Simulation summary

monoclinic BiRuTe (P2₁/c, monoclinic) was studied in r²SCAN, of the electrons alone, at long wavelengths, where its birefringence equals 0.421 and its refractive index equals 4.997.
Within DFT (r2SCAN), tetragonal RuCu₂Zn₅ (I4/mmm, tetragonal) is found to have a net moment of 0.1 μB/atom.
orthorhombic Y₂PtSe (Cmcm, orthorhombic) was studied in DFT (r2SCAN), where its free path beyond which half of the heat is carried at 300 K by the Boltzmann equation in r2SCAN equals 14.2 nm and its share of the heat-carrying phonons' scattering that is by four-phonon collisions in r2SCAN at 300 K equals 9.4 %.
ZrTe4 (P21/m) was studied in optB86b-vdW, where its volume equals 33 Å³/atom.
Within hybrid DFT (HSE06), triclinic Sc₄Zr₃O₁₂ (P-1, triclinic) is found to have a lattice thermal conductivity in its best direction at 300 K by the Boltzmann equation in HSE06 of 3.98 W/(m K).
Within DFT (r2SCAN), a (311) slab of cubic PbCd₆O₈ (Fm-3m, cubic) (remark: may be polar) is found to have a surface energy of 1.1 J/m2.
Within linear response in r²SCAN, orthorhombic TiNbB₂ (Amm2, orthorhombic) is found to have an electron-phonon coupling λ in r2SCAN of 0.32.
The (015) surface of RaZn2O3 (Immm) was studied in DFT (r2SCAN) (remark: perhaps lowered by a distortion), where its surface energy equals 0.9 J/m2.
Within Boltzmann equation in r²SCAN, β-LiGaO₂ is found to have a share of the lattice thermal conductivity that is tunnelling between modes at 300 K by the Boltzmann equation in r2SCAN of 0.95 %, a ratio of the best direction's lattice thermal conductivity to the worst's at 300 K by the Boltzmann equation in r2SCAN of 1.16, a lattice thermal conductivity in r2SCAN at 300 K in the worst direction of 20.14 W/(m K), a mean width of the phonons, as a share of their frequency, at 300 K by the Boltzmann equation in r2SCAN of 0.90 % and a mean lattice thermal conductivity at 300 K by the Boltzmann equation in r2SCAN of 21.79 W/(m K). In experiments on it, the thermal conductivity is 17 W/(m K) (single crystal, 295 K, 3-omega).
Within r²SCAN+U, triclinic BiNiO₃ (P-1, triclinic) is found to have a net moment of 0.0 μB/atom.
A (11-22) slab of hexagonal SrPtSi (P-6m2, hexagonal) was studied in DFT (r2SCAN), where its work function equals 3.4 eV.
okayamalite (Ca₂SiB₂O₇) was studied in r²SCANh, of the electrons alone, at long wavelengths, where its birefringence equals 0.004 and its refractive index equals 1.709.